Simulation summary

formula  space group  case  functional  remark  result  experiment
GeSiCSn  P3m1, No. 156  -  PET-OMat-S (machine-learned potential)  doubtful: it includes the strain energy of another functional's geometry  heat of formation 0.51 eV/atom  -
ordered PtGe0.25Si0.75  Pmn21, No. 31  +1.2% (010) biaxial strain  PBEsol  -  lattice parameter a 7.352 Å; length of lattice vector b 5.884 Å; unit-cell edge length c 5.697 Å; mass per unit volume 12.63 g/cm³; mean nearest-neighbor separation 2.428 Å; shortest bond length from Ge to its first coordination sphere 2.497 Å  -
Sn2GePb  Pmm2, No. 25  +3.6% shear, axes [010] and [001]  PBE  -  density of states within about 0.2 eV of the Fermi energy 0.134 states/eV per atom  -
ordered Ga0.75Al0.25As  P-4m2, No. 115  -  GW (G0W0 from PBE)  -  calculated direct band gap 1.216 eV  Ga0.75Al0.25As (alloy, F-43m): band gap 1.81 eV (film, 300 K, direct, reflectivity)
K2MnCoF6  P4/mmm, No. 123  -  r2SCAN  not the ground state; doubtful: it includes the strain energy of another functional's geometry  heat of formation -2.78 eV/atom  -
wurtzite CdTe  P63mc  -  WC  without LO-TO splitting  highest Γ-point phonon frequency 156 cm^-1  CdTe (F-43m): highest zone-centre phonon 141 cm⁻¹ (Raman scattering)
Mo5Ag  P2/m, No. 10  +2% strain along [001], no Poisson relaxation  MACE-MPA-0 (machine-learned potential)  -  strain-induced change in total energy 5.962 meV/atom; uniaxial stress (tension positive) 5.759 GPa  -
Pt5PdGe2Si  Amm2, No. 38  +3% strain along [010], no Poisson relaxation  PBEsol  -  density of states within about 0.2 eV of the Fermi energy 0.224 states/eV per atom; strain-induced change in total energy 10.93 meV/atom; uniaxial stress (tension positive) 7.657 GPa  -